Calculations on Zn2Sr2Sb2O in P6_3/mmc, #194 with PBEsol yield a bulk modulus of 55 GPa.

Calculations on the Mo-W-Al compound Mo4W3Al in Pmmm, #47 with MACE-MPA-0 (machine-learned potential) yield a bulk modulus of 286 GPa.

With SevenNet-0 (machine-learned potential), we obtain for copper aluminum germanide (Cu6AlGe) in P-6m2, #187 a bulk modulus of 117 GPa.

Calculations on magnesium molybdenum chloride (MgMoCl6) in R-3, #148 with PBEsol yield a bulk modulus of 28 GPa.

Calculations on Sc2Sn in P63/mmc with PBEsol yield a bulk modulus of 78 GPa.

Calculations on RuB in P-6m2 with r2SCAN yield a bulk modulus of 324 GPa. In the lab, RuB (P-6m2) shows a bulk modulus of 261 GPa (powder).

With PET-OMat-S (machine-learned potential), we obtain for the Ca-Cu-Al compound CaCuAl in P-6m2, #187 (remark: doubtful: it relaxed to a cell whose proportions differ from the given one's by over 8%) a bulk modulus of 49 GPa.

Calculations on the Co-Cu compound CoCu7 in Fmmm, #69 with PBEsol yield a bulk modulus of 173 GPa.

With GAM, we obtain for Ni6BSn2 in Fm-3m, #225 a bulk modulus of 159 GPa.

Calculations on Y2LiC3O9F in P-6m2, #187 with PBEsol yield a bulk modulus of 115 GPa.

With PBEsol, we obtain for AgCuBeGeTe4 in I-4, #82 a bulk modulus of 55 GPa.

Calculations on HgZn4STe4 in R3m with PBEsol yield a bulk modulus of 51 GPa.

Calculations on the Sc-Zr-Pd compound ScZrPd6 in P4/mmm, #123 with PBEsol yield a bulk modulus of 183 GPa.

Calculations on titanium gold boride (Ti2AuB2) in Cmmm, #65 with PET-OMAD-S (machine-learned potential) yield a bulk modulus of 187 GPa.

With MACE-MPA-0 (machine-learned potential), we obtain for V6PtCd in Pm-3 a bulk modulus of 154 GPa.

Calculations on Mg2NiAg3 in R-3m with PET-OMat-S (machine-learned potential) yield a bulk modulus of 80 GPa.

With PET-OMat-S (machine-learned potential), we obtain for Mg2SiGeAs4 in I-4, #82 a bulk modulus of 54 GPa.

Calculations on Hf2RuCu in Fm-3m with PET-OMat-S (machine-learned potential) yield a bulk modulus of 157 GPa.

With PBEsol, we obtain for magnesium yttrium gallium silicide (MgY3GaSi) in I4/mmm, #139 a bulk modulus of 61 GPa.

With r2SCAN, we obtain for Zr4Si2CN in P-3m1, #164 a bulk modulus of 166 GPa.

Calculations on Cd2Li2K2Se3S in C2, #5 with PET-MAD-S 1.6 (machine-learned potential) yield a bulk modulus of 24 GPa.

With PET-OMAD-S (machine-learned potential), we obtain for SnGe3SeTe3 in R3m, #160 a bulk modulus of 38 GPa.

Calculations on MnPSe in Pmn2_1, #31 with MACE-MPA-0 (machine-learned potential) (remark: doubtful: it relaxed to a cell whose proportions differ from the given one's by over 8%) yield a bulk modulus of 72 GPa.

Calculations on TlSbBr6 in C2/m, #12 with r2SCAN yield a bulk modulus of 7 GPa.